DFT results

## orthorhombic MgZn₃O₄ in Pmm2, #25
r2SCAN meta-GGA results
remark: without LO-TO splitting
highest-frequency Γ mode without LO–TO splitting: 563 cm-1

## LiC2O2 in C2/m, +2% biaxial strain in the (010) plane, other dimensions held
HSE06 hybrid DFT results
remark: without LO-TO splitting
highest-frequency Γ mode without LO–TO splitting: 1885 cm-1

## rhombohedral SnZnTe₂ in R3m, #160, at p = 1 GPa
DFT-LDA results
remark: without LO-TO splitting
highest-frequency Γ mode without LO–TO splitting: 210 cm-1

## rhombohedral La₆MoO₁₂ in R-3, #148, at p = 6 GPa
DFT (PBEsol) results
remark: without LO-TO splitting
highest-frequency Γ mode without LO–TO splitting: 738 cm-1

## orthorhombic Ag₂GeTe₂S in Cmc2₁, #36
PET-OMat-S+D3(BJ) (machine-learned potential) results
remark: without LO-TO splitting
highest-frequency Γ mode without LO–TO splitting: 320 cm-1

## LTO La₂CuO₄
DFT (PBEsol) results
remark: without LO-TO splitting
highest-frequency Γ mode without LO–TO splitting: 662 cm-1
expt.: highest zone-centre phonon 684 cm⁻¹ (10 K, infrared reflectance with Kramers-Kronig analysis)

## orthorhombic InAlGa₂P₄ in Amm2, #38, fixed InAlGa₂As₄ cell
PET-OMAD-S (machine-learned potential) results
remark: without LO-TO splitting
highest-frequency Γ mode without LO–TO splitting: 345 cm-1

## MgCu2Se2 in R-3m
r2SCAN meta-GGA results
remark: without LO-TO splitting
highest-frequency Γ mode without LO–TO splitting: 305 cm-1

## hexagonal BaPbSe₂ in P6₃/mmc, #194, fixed BaCaSe₂ cell
MACE-MPA-0 (machine-learned potential) results
remark: without LO-TO splitting
highest-frequency Γ mode without LO–TO splitting: 185 cm-1

## Cs2MgCdAs2 in P-4m2
PET-OMAD-S (machine-learned potential) results
remark: without LO-TO splitting
highest-frequency Γ mode without LO–TO splitting: 246 cm-1

## cubic Na₂Rh in Fm-3m, #225, at p = 4 GPa
CHGNet 0.3.0 (machine-learned potential) results
remark: without LO-TO splitting
highest-frequency Γ mode without LO–TO splitting: 215 cm-1

## tetragonal Ta₈CuRuRh₂ in I4/mmm, #139, fixed Zr₈CuRuRh₂ cell
PET-MAD-S 1.6 (machine-learned potential) results
remark: without LO-TO splitting
highest-frequency Γ mode without LO–TO splitting: 152 cm-1